Computed values

Within GGA-PBEsol, a sheet of MoWS$_{4}$ (molybdenum tungsten sulfide) is found to have a lattice parameter a of 3.144 Å, a b-axis length of 5.446 Å, a mean nearest-neighbour (NN) spacing of 2.393 Å, a vertical distance between the top and bottom atoms of 3.124 Å and a mean separation ⟨d⟩ between molybdenum and its 6 closest neighbors of 2.395 Å. Within GGA-PBEsol, Ga$_{2}$Al$_{5}$As$_{5}$Sb$_{2}$ [#160] is found to have a lattice parameter a of 4.103 Å and a lattice parameter c of 70.31 Å. RuNiGe$_{4}$ (ruthenium nickel germanide) [#166] was studied in GGA-PBEsol, where its lattice parameter a equals 4.054 Å, its lattice parameter c equals 20.14 Å, its density equals 7.827 g cm⁻³, its mean nearest-neighbour (NN) spacing equals 2.468 Å and its minimum interatomic distance equals 2.446 Å. Mg4CdS5 [I-4m2] was studied in GGA-PBEsol, where its lattice parameter a equals 4.029 Å, its lattice parameter c equals 28.29 Å, its density equals 2.675 g cm⁻³, its mean nearest-neighbour (NN) spacing equals 2.453 Å and its minimum interatomic distance equals 2.442 Å. Ge replacing In (GeIn) (next to 2 As and 2 Sb) in In$_{2}$Ga$_{3}$AlSbAs$_{5}$ [#8] (substitution level 1/6) was studied in GGA-PBEsol, where its lattice parameter a equals 15.37 Å, its b-axis length equals 4.137 Å, its lattice parameter c equals 9.908 Å, its ⟨d⟩ from the doped site to its 4 NNs equals 2.541 Å and its atomic volume change ΔΩ/Ω$_{0}$ equals -0.675 %. Within GGA-PBEsol, the W-Mo compound WMo$_{4}$ [#69] is found to have a lattice parameter a of 3.137 Å, a b-axis length of 4.440 Å, a lattice parameter c of 22.15 Å, a density of 12.22 g cm⁻³, a mean nearest-neighbour (NN) spacing of 2.711 Å and a minimum interatomic distance of 2.708 Å. Within GGA-PBEsol, Pb substituting for In (site 1 of 2) in In2AlGaS6 [R3] (1 in 6) is found to have a lattice parameter a of 6.365 Å, a lattice parameter c of 16.98 Å, a ⟨d⟩ from the doped site to its 6 NNs of 2.766 Å and an atomic volume change ΔΩ/Ω$_{0}$ of 1.447 %. Within GGA-PBEsol, Ge replacing Sn (GeSn) in Ti$_{2}$CSn MAX phase (at a (0001) biaxial strain of +1.6% (ordered structure's axes), site fraction 1/8) is found to have a lattice parameter a of 3.190 Å, a lattice parameter c of 13.40 Å, a ⟨d⟩ from the doped site to its 12 NNs of 3.031 Å and an atomic volume change ΔΩ/Ω$_{0}$ of -0.820 %. In experiments on BN (F-43m), a = 3.62 Å (zincblende, 298 K) and the density is 3.48 g/cm³ (cubic, theoretical full density). Within GGA-PBEsol, BN [F-43m] is found to have a lattice parameter a of 3.608 Å, a density of 3.510 g cm⁻³, a mean nearest-neighbour (NN) spacing of 1.562 Å and a minimum interatomic distance of 1.562 Å. Within GGA-PBEsol, Sb replacing S (SbS) in CdBe$_{3}$SSe$_{3}$ [#160] (substitution level 1/4) is found to have a lattice parameter a of 7.598 Å, a lattice parameter c of 9.227 Å, a ⟨d⟩ from the doped site to its 3 NNs of 2.409 Å and an atomic volume change ΔΩ/Ω$_{0}$ of 2.521 %. Ga replacing Sn (GaSn) (4-fold site) in tritin tetranitride (Sn$_{3}$N$_{4}$) [#141] (substitution level 1/12) was studied in r²SCAN, where its lattice parameter a equals 6.356 Å, its lattice parameter c equals 9.033 Å, its ⟨d⟩ from the doped site to its 4 NNs equals 2.024 Å and its atomic volume change ΔΩ/Ω$_{0}$ equals -1.378 %. S replacing P (SP) in InAlPSb [#160] (S doping level: 14.3%) was studied in GGA-PBE, where its lattice parameter a equals 4.346 Å, its lattice parameter c equals 20.94 Å, its ⟨d⟩ from the doped site to its 4 NNs equals 2.650 Å and its atomic volume change ΔΩ/Ω$_{0}$ equals 1.307 %. Ga7P5As2 [Cm] was studied in GGA-PBE, where its lattice parameter a equals 6.825 Å, its b-axis length equals 3.940 Å and its lattice parameter c equals 22.65 Å. Within r²SCAN, As replacing Si (AsSi) (5-fold site) in ThCoSi$_{3}$ (thorium cobalt silicide) [#107] (substitution level 1/15) is found to have a lattice parameter a of 4.166 Å, a lattice parameter c of 9.502 Å, a mean dopant–nearest-neighbour distance of 2.311 Å and an atomic volume change ΔΩ/Ω$_{0}$ of 0.987 %. Within GGA-PBEsol, GeSi3 [R3m] is found to have a lattice parameter a of 3.888 Å, a lattice parameter c of 19.04 Å, a density of 3.136 g cm⁻³, a mean nearest-neighbour (NN) spacing of 2.366 Å and a minimum interatomic distance excluding H atoms of 2.352 Å. Within GGA-PBE, CoNi$_{3}$Si$_{8}$ (cobalt nickel silicide) [#69] is found to have a lattice parameter a of 7.637 Å, a b-axis length of 7.637 Å and a lattice parameter c of 10.84 Å. Within r²SCAN, Bi replacing Sn (BiSn) in SnSi$_{3}$ (tin silicide) [#156] (substitution level 1/9) is found to have a lattice parameter a of 4.039 Å, a lattice parameter c of 6.677 Å, a ⟨d⟩ from the doped site to its 4 NNs of 2.659 Å and an atomic volume change ΔΩ/Ω$_{0}$ of 0.514 %. Measurements on LiAlO2 (P41212) find a = 5.169, c = 6.267 Å (γ) and a density of 2.55 g/cm³ (γ). tetragonal γ-lithium aluminium oxide was studied in GGA-PBE, where its lattice parameter a equals 5.221 Å, its lattice parameter c equals 6.299 Å, its density equals 2.550 g cm⁻³, its mean nearest-neighbour (NN) spacing equals 1.819 Å and its mean separation ⟨d⟩ between aluminum and its 4 closest neighbors equals 1.778 Å. In$_{4}$AlP$_{3}$Sb$_{2}$ [#8] was studied in LDA, where its lattice parameter a equals 7.302 Å, its b-axis length equals 4.262 Å, its lattice parameter c equals 17.64 Å, its density equals 5.021 g cm⁻³, its mean nearest-neighbour (NN) spacing equals 2.555 Å and its mean separation ⟨d⟩ between antimony and its 4 closest neighbors equals 2.710 Å. Experimentally, NiPS (P213) has a = 5.539 Å (diffraction). Within GGA-PBE, NiPS [#198] is found to have a lattice parameter a of 5.551 Å. A sheet of BiSbTa$_{2}$Se$_{8}$ was studied in GGA-PBEsol, where its lattice parameter a equals 3.542 Å, its b-axis length equals 6.696 Å, its mean nearest-neighbour (NN) spacing equals 2.619 Å, its vertical distance between the top and bottom atoms equals 3.417 Å, its mean separation ⟨d⟩ between antimony and its 6 closest neighbors equals 2.844 Å and its mean separation ⟨d⟩ between bismuth and its 6 closest neighbors equals 2.917 Å. A (100) film of ZrO2 (about 9 Å thick) was studied in GGA-PBEsol, where its lattice parameter a equals 3.587 Å, its b-axis length equals 5.176 Å, its mean nearest-neighbour (NN) spacing equals 2.056 Å and its vertical distance between the top and bottom atoms equals 7.307 Å. A sheet of GeSSe was studied in GGA-PBE, where its lattice parameter a equals 3.535 Å and its vertical distance between the top and bottom atoms equals 2.908 Å. Within GGA-PBE, Nb replacing Ta (NbTa) in chromium(III) tantalate (CrTaO$_{4}$) [#65] (substitution level 1/4) is found to have a lattice parameter a of 6.520 Å, a b-axis length of 6.638 Å, a lattice parameter c of 3.067 Å, a ⟨d⟩ from the doped site to its 6 NNs of 2.006 Å and an atomic volume change ΔΩ/Ω$_{0}$ of -0.273 %.